r2SCAN run on tetragonal europium dicarbide (I4/mmm, tetragonal), +3% (001) biaxial strain (remark: without LO-TO splitting) finished: highest phonon wavenumber at q = 0 (without LO–TO splitting) = 1816 cm-1 [measured: unstrained EuC2 (C2/c): highest zone-centre phonon = 1837 cm⁻¹ (powder, Raman)]
HSE06 run on orthorhombic Ba1 Cl2 O4 Sb2 Sr1 (Amm2, orthorhombic) (remark: without LO-TO splitting) finished: highest phonon wavenumber at q = 0 (without LO–TO splitting) = 617 cm-1
AM05 run on In4P2BiSb (P-4m2) (remark: without LO-TO splitting) finished: highest phonon wavenumber at q = 0 (without LO–TO splitting) = 284 cm-1
PET-MAD-S 1.6 (machine-learned potential) run on monoclinic Mo1 N3 Ti2 Zr6 (C2/m, monoclinic), ε_[010] = -2%, uniaxial (remark: without LO-TO splitting) finished: highest phonon wavenumber at q = 0 (without LO–TO splitting) = 680 cm-1
r2SCAN run on zinc aluminate spinel (Fd-3m, cubic), ε_[110] = -2.25%, uniaxial (remark: without LO-TO splitting) finished: highest phonon wavenumber at q = 0 (without LO–TO splitting) = 791 cm-1 [measured: unstrained ZnAl2O4 (Fd-3m): highest zone-centre phonon = 758 cm⁻¹ (single crystal, Raman)]
PBEsol run on hexagonal Ca3 Zn1 (P-6m2, hexagonal) (remark: without LO-TO splitting) finished: highest phonon wavenumber at q = 0 (without LO–TO splitting) = 168 cm-1
PET-MAD-S 1.6 (machine-learned potential) run on cubic In1 Ir3 (Pm-3m, cubic) (remark: without LO-TO splitting) finished: highest phonon wavenumber at q = 0 (without LO–TO splitting) = 197 cm-1
r2SCAN+rVV10 run on WOBr3 (C2/m), +2% uniaxial strain along [100] (remark: without LO-TO splitting) finished: highest phonon wavenumber at q = 0 (without LO–TO splitting) = 535 cm-1
SevenNet-l3i5 (machine-learned potential) run on monoclinic Ga2 O7 Si2 (C2/m, monoclinic) (remark: without LO-TO splitting) finished: highest phonon wavenumber at q = 0 (without LO–TO splitting) = 1191 cm-1
HISS run on β-WB (Cmcm), +2.4% uniaxial strain along [010] (remark: without LO-TO splitting) finished: highest phonon wavenumber at q = 0 (without LO–TO splitting) = 709 cm-1
HSE06 run on monoclinic Ba2 Ca2 Ge1 Si1 Te8 (Pm, monoclinic) (remark: without LO-TO splitting) finished: highest phonon wavenumber at q = 0 (without LO–TO splitting) = 382 cm-1
GFN1-xTB (tight binding) run on tetragonal Ag1 Cu8 (I4/mmm, tetragonal) (remark: without LO-TO splitting) finished: highest phonon wavenumber at q = 0 (without LO–TO splitting) = 155 cm-1
r2SCAN run on cubic Co3 Nb1 S4 (P-43m, cubic) (remark: not the ground state; doubtful: the cells may be in different spin or electronic states, so their differences needn't come from the stated change; without LO-TO splitting) finished: highest phonon wavenumber at q = 0 (without LO–TO splitting) = 452 cm-1
r2SCAN run on trigonal Ga2 Pt1 Rh3 (P-3m1, trigonal) (remark: without LO-TO splitting) finished: highest phonon wavenumber at q = 0 (without LO–TO splitting) = 225 cm-1
EAM (force field) run on orthorhombic Co1 Ni4 Pd1 (Cmmm, orthorhombic) (remark: without LO-TO splitting) finished: highest phonon wavenumber at q = 0 (without LO–TO splitting) = 293 cm-1
PBEsol run on triclinic O12 Pb3 Sr4 Zr1 (P-1, triclinic), +0.8% (010) biaxial strain (remark: without LO-TO splitting) finished: highest phonon wavenumber at q = 0 (without LO–TO splitting) = 668 cm-1
r2SCAN run on MgZn2O3 (Pmm2) (remark: without LO-TO splitting) finished: highest phonon wavenumber at q = 0 (without LO–TO splitting) = 616 cm-1
r2SCAN run on trigonal Ag1 H6 Rb2 Rh1 (P-3m1, trigonal) (remark: without LO-TO splitting) finished: highest phonon wavenumber at q = 0 (without LO–TO splitting) = 1828 cm-1
HSE06 run on hexagonal Ag1 Cu1 Ga2 Ti2 (P-6m2, hexagonal), 12 GPa (remark: without LO-TO splitting) finished: highest phonon wavenumber at q = 0 (without LO–TO splitting) = 304 cm-1
PBEsol run on rhombohedral Al2 B3 N5 (R3m, rhombohedral), -0.75% (0001) biaxial strain (remark: without LO-TO splitting) finished: highest phonon wavenumber at q = 0 (without LO–TO splitting) = 1209 cm-1
r2SCAN+D3(BJ)-ATM run on NaCuSe (Cmcm), at 8 GPa (remark: without LO-TO splitting) finished: highest phonon wavenumber at q = 0 (without LO–TO splitting) = 332 cm-1
LDA run on chalcopyrite copper indium selenide (I-42d, tetragonal) (remark: without LO-TO splitting) finished: highest phonon wavenumber at q = 0 (without LO–TO splitting) = 220 cm-1 [measured: highest zone-centre phonon = 212 cm⁻¹ (unpolarised far-infrared reflectivity)]
PET-MAD-S 1.6 (machine-learned potential) run on Ca2HfZrSbP3 (Pm) (remark: without LO-TO splitting) finished: highest phonon wavenumber at q = 0 (without LO–TO splitting) = 312 cm-1
PET-OMat-S (machine-learned potential) run on rhombohedral Al2 Ca1 Pt1 (R3m, rhombohedral) (remark: without LO-TO splitting) finished: highest phonon wavenumber at q = 0 (without LO–TO splitting) = 337 cm-1